With DFT-LDA, we obtain for a (100)-oriented surface of In3P2As in I4/mmm (film thickness 5.9 Å) a workfunction of 4.85 eV.
Calculations on a (11-20)-oriented surface of lithium tin arsenide (LiSn2As2) in R-3m (film thickness 8.0 Å) with r²SCAN yield a workfunction of 4.13 eV.
Calculations on the (010) surface of ZrP2 in Pnma (5.2 Å film) with BLYP yield a workfunction of 3.58 eV.
Calculations on a (0001)-oriented surface of TiOF in R-3m (film thickness 5.8 Å) with GGA-PBE yield a workfunction of 4.19 eV.
With DFT-LDA, we obtain for a sheet of ZrTiSn2S8 a workfunction of 6.55 eV.
With GGA-PBEsol, we obtain for a (10-10)-oriented surface of Zn-Al compound ZnAl2 in P-3m1 (film thickness 7.3 Å) a workfunction of 4.16 eV.
Calculations on a two-dimensional crystal of ZrTiSe3Te in Pm (1-layer-thick film) with PBE+D3(BJ) (remark: doubtful) yield a workfunction of 5.01 eV.
Calculations on a (010)-oriented surface of vanadium tungsten silicide (VW2Si6) in C2/m (film thickness 6.7 Å) with GGA-PBEsol yield a workfunction of 4.35 eV.
With revPBE, we obtain for a (101)-oriented surface of iron oxide (FeO) in P4_2/mmc (film thickness 4.8 Å) (remark: not the ground state) a workfunction of 4.62 eV. Measurements on FeO (NaCl type, Fm-3m) find a work function of 3.85 eV.
Calculations on a (110)-oriented surface of Pd-Ni compound PdNi3 in Pmmm (film thickness 6.2 Å) with GGA-PBEsol yield a workfunction of 5.19 eV.
With GGA-PBEsol, we obtain for a (010)-oriented surface of ordered Zr0.5Ti0.5Si in P2_1/m (film thickness 7.4 Å) a workfunction of 3.76 eV.
With optB88-vdW, we obtain for a thin (111)-oriented layer of Al-Cu compound AlCu3 (approx. thickness 8 Å, Sb instead of the outermost Al) (remark: doubtful) a workfunction of 4.65 eV.
With GGA-PBE, we obtain for a (001)-oriented surface of manganese iron oxide (MnFeO2) in I4_1/amd (film thickness 8.9 Å) a workfunction of 3.33 eV.
Calculations on a two-dimensional crystal of VNbAs2Br2 in Cm (2-layer slab) with PBE+D3(BJ) (remark: doubtful) yield a workfunction of 4.07 eV.
Calculations on the (0001) surface of hcp Ru in P63/mmc (8.5 Å film) with GGA-PBE yield a workfunction of 4.99 eV. Measurements on it find a work function of 5.4 eV ((0001) face).
Calculations on a (010)-oriented surface of hafnium titanium nitride (HfTiN) in Pmn2_1 (film thickness 10.3 Å) with GGA-PBE yield a workfunction of 3.67 eV.
Calculations on a (110)-oriented surface of rock-salt TiC in Fm-3m (film thickness 12.3 Å) with WC yield a workfunction of 3.95 eV. In experiments on it, the work function is 3.7 eV ((110) face).
Calculations on a (100)-oriented surface of BaFe2PAs in I4mm (film thickness 5.8 Å) with GGA-PBEsol (remark: doubtful) yield a workfunction of 3.72 eV.
With DFT-LDA, we obtain for a two-dimensional crystal of titanium tin selenide (TiSn2Se6) in C2/m (1-layer-thick film) a workfunction of 5.93 eV.
With GGA-PBE, we obtain for a (110)-oriented surface of Ni-Fe compound NiFe in P4/nmm (film thickness 5.3 Å) a workfunction of 4.61 eV.
Calculations on a (110)-oriented surface of cobalt nickel boride (CoNi3B2) in Fmm2 (film thickness 5.4 Å) with WC (remark: doubtful) yield a workfunction of 4.67 eV.
With GGA-PBEsol, we obtain for a (10-10)-oriented surface of lead antimonide (Pb5Sb) in R32 (film thickness 3.4 Å) a workfunction of 3.98 eV.
Calculations on the (0001) surface of β-MoSi2 in P6222 (4.4 Å film) with GGA-PBE yield a workfunction of 4.19 eV. In experiments on MoSi2 (I4/mmm), the work function is 4.73 eV.
With GGA-PBEsol, we obtain for a (100)-oriented surface of ordered W0.5Mo0.5 in Cmmm (film thickness 9.4 Å) a workfunction of 4.14 eV.